Simulation summary

formula & space group & experiment & functional & result \\
\hline
trigonal ZnB28N28 & P321 & - & r2SCAN+D4 & net magnetization 0.00 Bohr magnetons per atom \\
Mg$_2$WRe$_2$O$_{12}$ & No. 15 & - & r2SCAN & electronic part of the relative permittivity (ε$_{el}$) 2.51; frequency of the lowest-lying optic mode at the zone centre 39 cm^-1; highest zone-centre phonon wavenumber with the longitudinal-optical (LO) correction 1041 cm^-1 \\
K2Na2PtH6 & R-3m & - & r2SCAN & ΔH$_f$ -0.34 eV/atom \\
NbOI$_2$ & No. 5 & - & r2SCAN+rVV10 & volumetric mass density 5.55 g cm⁻³; decomposition energy (negative if stable) -34 meV per atom; E$_{coh}$ per atom 4.60 eV/atom \\
CaMgCd & No. 74 & - & r2SCAN & volume 26.2 Å3/atom \\
LiLuAl2 & Fm-3m & - & r2SCAN & net magnetization 0.00 Bohr magnetons per atom \\
Ni$_2$MnGa & No. 139 & Ni2MnGa (Fm-3m): saturation moment per atom = 1.05 μB & r2SCAN & net magnetization 1.18 Bohr magnetons per atom \\
CsTaO3 & R3m & - & r2SCAN & volume 14.8 Å3/atom \\
MoFe$_2$B & No. 63 & - & a learned potential, quasi-harmonic to first order, on a structure that the potential relaxed and DFT didn't & orientationally averaged coefficient of linear thermal expansion α at 300 K from a machine-learned interatomic potential 7.1 ×10⁻⁶ K⁻¹; mean α$_L$ (ML potential, 300–1000 K) 8.0 ×10⁻⁶ K⁻¹; mean Grüneisen constant at 300 K using a machine-learned force field 1.49; (∂P/∂T)_V at 300 K from a machine-learned interatomic potential 4.86 MPa/K; axial thermal expansivity along a at T = 300 K using a machine-learned force field 9.1 ×10⁻⁶ K⁻¹; linear thermal expansivity parallel to b at T = 300 K (machine-learned force field) 5.8 ×10⁻⁶ K⁻¹ \\
Sc3PdC4 & Immm & - & r2SCAN & hyperbolic bandwidth 0.23 eV; CIELAB chroma C*$_{ab}$ 12; lightness in CIE L*a*b* colour space 73; color coordinate a* -1; b* 12; lowest of the three principal plasma energies 1.84 eV \\
TcIr3PtBe3 & Amm2 & - & r2SCAN & volume 12.1 Å3/atom \\
Ca$_3$SnH$_2$ & No. 63 & volume = 21.93 Å³/atom (296 K, diffraction) & r2SCAN & volume 21.9 Å3/atom \\